{"compound": "Ni₁₅CoMn₄", "space_group": "P4/mmm", "method": "r2SCAN+rVV10", "remark": "doubtful: it includes the strain energy of another functional's geometry", "E_f [eV atom⁻¹]": -0.2}
{"compound": "Mg6PtAg2", "space_group": "P-3m1", "system": "(10-10) surface, 12.2 Å film", "method": "r2SCAN+SOC", "vacuum work function [eV]": 3.8}
{"compound": "Cs₂SeF₂Cl₄", "space_group": "I4/mmm", "system": "Va_{Cs} (q = 0), calculated in a cell of 36 atoms", "method": "DFT-HSE06", "calculated widest DOS gap near the Fermi level E_F [eV]": 3.372, "calculated energy gap between occupied and unoccupied states [eV]": 0.000}
{"compound": "GaIn₅PSb₅", "space_group": "Cm", "system": "Va_{In} (q = 0) (site 1 of 5), 36-atom supercell, elemental reference states", "method": "DFT-r2SCAN", "remark": "doubtful", "formation energy E_f [eV]": 2.6}
{"compound": "Al2SiO5", "space_group": "Cmcm", "method": "DFT-PBEsol", "atomic volume [Å³ per atom]": 9, "experimental value": "Al2SiO5 (P-1): volume 9.19 Å³/atom (diffraction)"}
{"compound": "InZnAgTe₃", "space_group": "Cm", "method": "PET-OMat-S (machine-learned potential)", "lowest Γ-point phonon frequency excluding acoustic modes (imaginary reported as negative) [1/cm]": 29.54}
{"compound": "In3AlSb4", "space_group": "I-42m", "system": "Cd substituting for In (site 2 of 2), 1 in 12", "method": "PET-MAD-S 1.6+D3(BJ) (machine-learned potential)", "ΔE_sub [eV]": 0.4}
{"compound": "GaNiCoSc", "space_group": "F4̄3m", "system": "Sc_{Co} (q = 0), 32-atom supercell, elemental reference states", "method": "DFT-r2SCAN", "formation energy E_f [eV]": 0.9}
{"compound": "Hf₆CN₅", "space_group": "Cmmm", "method": "DFT-PBEsol", "lowest Γ-point phonon frequency excluding acoustic modes (imaginary reported as negative) [1/cm]": 128.7}
{"compound": "Y₂MgCaO₈", "space_group": "Cm", "method": "LAK", "remark": "doubtful: it includes the strain energy of another functional's geometry", "ΔH_mix relative to CaYO₄ (Cm) and MgYO₄ (Cm) [meV atom⁻¹]": -5.481}
{"compound": "InAg₃", "space_group": "Pmmn", "method": "SG4", "electronic DOS in a window of about ±0.4 eV centered on the Fermi energy [states/eV per atom]": 0.297}
{"compound": "Al₅Co₂Ta (100)", "space_group": "I4/mmm", "system": "film 3.9 angstroms in thickness", "method": "DFT-r2SCAN", "vacuum work function [eV]": 4.5}